Computed values

monoclinic Sn2UNa3S6 in C2/m, No. 12 by DFT-r2SCAN -> highest spin moment in any atom-centred sphere 1.25 μ_B
orthorhombic CoV12Ge3 in Pmmm, No. 47 by DFT-r2SCAN -> highest spin moment in any atom-centred sphere 0.88 μ_B
orthorhombic Mn2LaC3 in Cmcm, No. 63 by DFT-r2SCAN -> highest spin moment in any atom-centred sphere 1.62 μ_B, energy by which the best altermagnetic configuration is favored over the best non-altermagnetic one -150 meV per magnetic atom
tetragonal AlRh5Mn2B2 in P4/mbm, No. 127 by DFT-r2SCAN -> highest spin moment in any atom-centred sphere 4.07 μ_B, energy by which the best altermagnetic configuration is favored over the best non-altermagnetic one -44 meV per magnetic atom
Ba2MnSi2O7 in C2/c by r2SCAN+U -> highest spin moment in any atom-centred sphere 4.05 μ_B [experiment: Ba2MnSi2O7 (P-421m): ordered moment 4.1 μB (powder, for Mn, neutron diffraction at 0.53 TN)]
orthorhombic Pd3FeO6 in Cmmm, No. 65 by r2SCAN+U -> highest spin moment in any atom-centred sphere 3.53 μ_B
monoclinic NiP2O6 in C2/c, No. 15 by r2SCAN+U -> highest spin moment in any atom-centred sphere 1.75 μ_B, energy by which the best altermagnetic configuration is favored over the best non-altermagnetic one -1.3 meV per magnetic atom
cubic Ru2MnNb in Fm-3m, No. 225 by DFT-r2SCAN -> highest spin moment in any atom-centred sphere 3.83 μ_B